First-principles data

Task: estimate the DFT (LDA) result for cubic ZnNaCs2F6 (Fm-3m, No. 225) (biaxially strained by +0.5% in the (111) plane) (remark: doubtful: the average over energy may be far from the value at the Fermi level itself, and can even change the other way).
Answer: mean density of states in a window of roughly ±0.2 eV centred on EF 1.088 states/eV per atom

Task: estimate the DFT-r2SCAN result for Li8Ge (I4/mmm).
Answer: mean density of states in a window of roughly ±0.2 eV centred on EF 0.296 states/eV per atom

Task: estimate the PET-OMat-S (machine-learned potential) result for cubic Cr5Nb3 (Im-3m, No. 229).
Answer: longitudinal sound speed in the polycrystalline material 5.985 km s⁻¹, transverse wave speed cT in a polycrystalline solid 2.877 km s⁻¹ and θD from elastic constants 398.0 K

Task: estimate the HSE06+D3 result for trigonal TeAsBr (P3m1, No. 156).
Answer: calculated band gap 1.5 eV

Q: What does DFT-r2SCAN give for orthorhombic V5NbC2As2 (Amm2, No. 38)?
A: The volume is 12 Å3/atom.

Q: What does DFT-r2SCAN give for orthorhombic VLuPO (Pmma, No. 51) (at the lattice parameters of LuVAsO)?
A: The largest on-site spin moment is 2.098 Bohr magnetons.

Task: estimate the DFT-PBEsol result for tetragonal Mn2Ba3S6 (I4/mmm, No. 139) (ferromagnetic configuration).
Answer: cell length a 4.622 Å, unit cell dimension c 24.81 Å, calculated density 4.476 g/cc and average nearest-neighbor distance 2.536 Å

Task: estimate the optB88-vdW result for tetragonal IrAgCo4 (P4/mmm, No. 123).
Answer: magnetic moment per atom 1.1 μB/atom

Task: estimate the HSE06+D3 result for C16H24Cl2N2O4 (P-1) (+2% biaxial strain in the (001) plane).
Answer: cell length a 5.307 Å, b-axis lattice constant 8.905 Å, calculated density 1.479 g/cc, average nearest-neighbor distance 1.150 Å, minimum first-shell distance around O 1.242 Å and largest O–ligand distance in the first coordination shell 1.254 Å
In the lab, C16H24Cl2N2O4 (P-1) shows a = 5.124, b = 8.706, c = 10.451 Å (on the paper's own axes).

Task: estimate the optB88-vdW result for hcp Cd (P63/mmc) (at 4.5 GPa).
Answer: lowest zone-center optical phonon frequency (negative if imaginary) 51.45 cm^-1

Q: What does DFT (LDA) give for MgZnSe2 (R3m) (+0.8% biaxial strain in the (10-10) plane)?
A: The harmonic mean of the directional hole effective masses is 0.336 m0.

Task: estimate the DFT-r2SCAN result for Na4CaBi2 (R-3m).
Answer: harmonic mean of the directional hole effective masses 0.433 m0

Q: What does HSEsol give for Sn3Ge2 (Cm) (+2.4% shear strain between [100] and [010])?
A: The calculated band gap is 0.0 eV.

Task: estimate the PET-OMat-S (machine-learned potential) result for rhombohedral Rh3Pt3Ti2 (R-3m, No. 166).
Answer: volume 15 Å3/atom

Task: estimate the DFT-HSE06 result for Hf3Zr2RuN6 (P3m1).
Answer: calculated band gap 0.0 eV

Task: estimate the PET-OMat-S (machine-learned potential) result for Mg2Co2Ga (Immm).
Answer: lowest zone-center optical phonon frequency (negative if imaginary) 112.3 cm^-1